First-principles data

Calculations on OsCaO3 (space group I4/mcm) (uniaxially strained by +1.5% along [110]) with DFT-PBE yield a volume per atom of 12.1 Å³ per atom.
Calculations on ordered Hf0.5Zr0.5O2 (space group Pc) with DFT-PBE yield a volume per atom of 11.4 Å³ per atom.
With SevenNet-0 (machine-learned potential), we obtain for PdNi3Ge4 (space group Pm) (+2% uniaxial strain along [010]) a volume per atom of 14.4 Å³ per atom.
With SevenNet-0 (machine-learned potential), we obtain for Rb3K3Cu2O2 (space group P-4m2) a volume per atom of 33.4 Å³ per atom.
With PET-OMAD-S (machine-learned potential), we obtain for SrHf5 (space group P2/m) (+2.25% uniaxial strain along [010]) a volume per atom of 24.1 Å³ per atom.
With DFT-PBEsol, we obtain for TaTi (space group P-3m1) a volume per atom of 17.4 Å³ per atom.
With DFT-PBE, we obtain for stishovite (SiO2) (space group P42/mnm) a volume per atom of 8.1 Å³ per atom. Experiment gives it a volume of 7.75 Å³/atom (diffraction).
Calculations on Al6NbMo (space group C2/m) (8 GPa) with SevenNet-l3i5 (machine-learned potential) yield a volume per atom of 14.7 Å³ per atom.
Calculations on BiSb (bismuth antimonide) (space group R3m) with PBE+D3(BJ) yield a volume per atom of 32.9 Å³ per atom.
Calculations on elpasolite cesium sodium yttrium chloride with PET-OMat-S (machine-learned potential) yield a volume per atom of 32.4 Å³ per atom. In experiments on it, the volume is 30.97 Å³/atom (diffraction).
Calculations on ordered PbS0.75Se0.25 (space group I4/mmm) with SevenNet-0 (machine-learned potential) yield a volume per atom of 27.8 Å³ per atom.
With DFT-PBE, we obtain for fluorite-type barium chloride (uniaxially strained by -1.5% along [001]) a volume per atom of 33.1 Å³ per atom. Experimentally, unstrained BaCl2 (Fm-3m) has a volume of 32.95 Å³/atom (diffraction).